DFT results

hexagonal BN was studied in rev-vdW-DF2, where its Voigt–Reuss–Hill shear modulus equals 92.94 GPa, its E_Hill equals 227.8 GPa, its elastic constant C11 equals 882.3 GPa, its elastic constant C12 equals 200.4 GPa and its elastic constant C13 equals -2.79 GPa. When it is measured, the Young's modulus is 85.5 GPa (hexagonal, ceramic, 298 K, hot-pressed, parallel to pressing direction), the C11 is 830 GPa (hexagonal, highly oriented pyrolytic) and the C12 is 150 GPa (hexagonal). When BN (zincblende, F-43m) is measured, the shear modulus is 399 GPa (single crystal, Brillouin scattering). Zn3MgS2Se2 (P3m1) (+3% strain along [1-100], no Poisson relaxation) was studied in GGA-PBEsol, where its calculated energy band gap equals 1.4 eV. Within LDA, WPCl (P-6m2) is found to have a mean atomic volume of 16 Å^3/atom. Within GGA-PBE, CrInNa2O4 (C2/m) (+1.5% (001) biaxial strain, out-of-plane dimension fixed) is found to have an average distance from each atom to its closest neighbor of 2.167 Å, a shortest bond length from Cr to its first coordination sphere of 2.065 Å and a longest center-to-vertex distance in the Cr coordination polyhedron of 2.090 Å. Within PBE+D3(BJ), BiSbSe3 (Cm) (pressure: 3 GPa) is found to have a mean atomic volume of 25 Å^3/atom. Within rSCAN, CoRh (R-3m) (pressure: 3 GPa) is found to have a magnetic moment of 1.4 Bohr magnetons per atom. Within GW (G0W0@PBE), InCaRbP2 (P-4m2) is found to have a calculated energy band gap of 1.6 eV. ilmenite FeTiO3 (R-3) was studied in PBE+U, where its largest single-site spin moment (m_max) equals 3.740 μ_B. In experiments on FeTiO3 (R-3), the ordered moment is 4 μB (for Fe, approximate, neutron diffraction). Ti4O5 (I4/m) (at 3 GPa) was studied in GGA-PBE, where its calculated energy band gap equals 0.0 eV. Within GGA-PBEsol, Zn2CuO3 (Cm) is found to have a mean atomic volume of 12 Å^3/atom. Within PET-OMAD-S (machine-learned potential), In2PSb (P-4m2) is found to have a mean atomic volume of 24 Å^3/atom. Within WC, SrAu5 (P6/mmm) (+0.75% uniaxial strain along [0001]) is found to have a density of states within about 0.2 eV of the Fermi energy of 0.332 states/eV per atom. Within LDA, ordered Cd0.8Zn0.2O (R-3m) ((0001) plane strained biaxially by +0.8%) is found to have a mean atomic volume of 12 Å^3/atom. Nb2TaN3 (Immm) (pressure: 6 GPa) was studied in r²SCAN, where its longest center-to-vertex distance in the Ta coordination polyhedron equals 2.189 Å and its volumetric strain equals -1.830 %. Within MACE-MPA-0 (machine-learned potential), TiAlBaLaO6 (F-43m) is found to have a mean atomic volume of 12 Å^3/atom. Within LDA, Al5Ag3 (P4/mmm) (+3% (001) biaxial strain, out-of-plane dimension fixed) is found to have a calculated energy band gap of 0.0 eV.